Calculated properties

Compound	Space group	System	Theory	Cell volume per atom [Å^3/atom]	experiment
ordered GeS0.2Se0.4Te0.4	P1, No. 1	Cm-ordered, unlike-pair fraction 0%	r2SCAN	25.3	-
intermetallic MnFe4Co3	Cmm2, No. 35	(001) biaxial strain, ε = +1.5%	PBE	11.6	-
LuAl2GaO6	R3	-	r2SCAN	9.9	-
intermetallic Y2CoGa8	P4/mmm, No. 123	-	PBE	18.3	-
indium	Im-3m, No. 229	initial structure: BCC	r2SCAN	26.3	In (I4/mmm): volume = 26.02 Å³/atom (diffraction)
antimony(III) selenide	Pnma, No. 62	(100) biaxial strain, ε = -1.5%	PET-OMat-S+D3(BJ) (machine-learned potential)	26.0	unstrained Sb2Se3 (Pnma): volume = 27.09 Å³/atom (diffraction)
intermetallic Fe6PtCo	P4/mmm, No. 123	(110) biaxial strain, ε = +1.5%	MACE-MPA-0 (machine-learned potential)	12.6	-
layered α-lithium metaaluminate	-	-	PBEsol+D3	7.9	LiAlO2 (P41212): volume = 10.52 Å³/atom (diffraction)
rhodium sesquioxide	R-3c, No. 167	(0001) biaxial strain, ε = +3%	PBEsol	10.7	-
rock-salt SrTe	Fm-3m	-	CHGNet 0.3.0 (machine-learned potential)	37.6	-
intermetallic NbMoAl10	R-3, No. 148	-1% uniaxial strain parallel to [0001]	PET-OMat-S (machine-learned potential)	15.8	-
α-tungstic oxide	P4/ncc, No. 130	(001) biaxial strain, ε = +3.6%	r2SCAN	14.3	unstrained WO3 (P4/ncc): volume = 13.74 Å³/atom (diffraction)
Ga2InN2Sb	P3m1, No. 156	-	LDA	17.4	-
tantalum chromium molybdenum nitride (TaCrMo2N4)	P-6m2, No. 187	-2.25% uniaxial strain parallel to [11-20]	PET-OMat-S (machine-learned potential)	9.7	-
magnesium metal	I4/mmm, No. 139	-	PBEsol	22.4	Mg (P63/mmc): volume = 23.79 Å³/atom (diffraction)
lanthanum yttrium aluminum oxide (LaYAl2O6)	P4/mmm, No. 123	+1.6% uniaxial strain parallel to [001]	PBEsol	10.4	-